Computed values

Ir$_4$SbAs$_3$Te$_4$ in P1, No. 1 by DFT-r2SCAN → volume 21 Å³ per atom
RuVO$_3$ in P-1, No. 2 by DFT-PBEsol → density of states within about 0.2 eV of the Fermi level 0.506 states/eV per atom, spin polarisation near the Fermi level 31.12 %, largest spin moment on one atom 0.904 μB
scandium trifluoride in Pm-3m, No. 221, point defect $\mathrm{Pb_{Sc}}$, 1 in 8 by MS1 → calculated widest gap near the Fermi level 3.539 eV, calculated gap between filled and empty levels 0.000 eV
Cs2SnF6 in Fm-3m by DFT-r2SCAN → bulk modulus 16 GPa
AlFe$_2$Ge in Fm-3m, No. 225, point defect $\mathrm{Co_{Fe}}$, 1 in 16 by DFT-r2SCAN (remark: doubtful: the cells may be in different spin or electronic states, so their differences needn't come from the stated change) → substitution energy -1.0 eV
Sn$_2$Al$_2$La$_3$ (100) surface in Immm, No. 71, 6.6 Å film by HSEsol → calculated band gap 0.0 eV
elemental silicon, point defect $\mathrm{Fe_{Si}}$, 1 in 32 by GW (G0W0@r2SCAN) → calculated widest gap near the Fermi level 0.891 eV, calculated gap between filled and empty levels 0.891 eV [measured: undoped Si (diamond cubic, Fd-3m): band gap 1.12 eV (300 K, absorptance spectroscopy with Tauc analysis)]
Al$_7$Co$_2$Fe$_2$ in C2/m, No. 12 by HSE03 → density of states within about 0.4 eV of the Fermi level 0.177 states/eV per atom, spin polarisation near the Fermi level 6.00 %, largest spin moment on one atom 2.361 μB
LaScPd6 in P4/mmm, neutral Sc-on-Pd antisite (next to 8 Pd and 4 Sc), 32-atom cell by optB86b-vdW → density of states within about 0.4 eV of the Fermi level 0.244 states/eV per atom
Cr2Rh3Pt4 in C2/m by r2SCAN+rVV10 (remark: not the ground state; doubtful) → net moment 0.4 μB per atom
InBiTe$_3$ in P2$_1$/m, No. 11, isolated sheet, 2 layers by r2SCAN+D3(BJ) → electron affinity 4.6 eV
SnAg$_2$S$_2$Te in Cmc2$_1$, No. 36 by SevenNet-0 (machine-learned potential) (remark: without LO-TO splitting) → top optical phonon 302 cm⁻¹
Hf3TiPd2 in P4mm by MACE-MPA-0 (machine-learned potential) → energy of formation -0.5 eV per atom
Fe$_4$RuZr$_5$ in P4/mmm, No. 123 by DFT-PBEsol → density of states within about 0.2 eV of the Fermi level 0.529 states/eV per atom, spin polarisation near the Fermi level 6.57 %, largest spin moment on one atom 0.319 μB
AlBiTe$_3$ (010) surface in P2$_1$/m, No. 11, 12.4 Å film by DFT-r2SCAN → calculated band gap 1.2 eV
ZnAg$_2$SiO$_4$ (100) surface in I-4, No. 82, 9.9 Å film by MACE-MPA-0+D3(BJ) (machine-learned potential) → surface energy 1.0 J/m²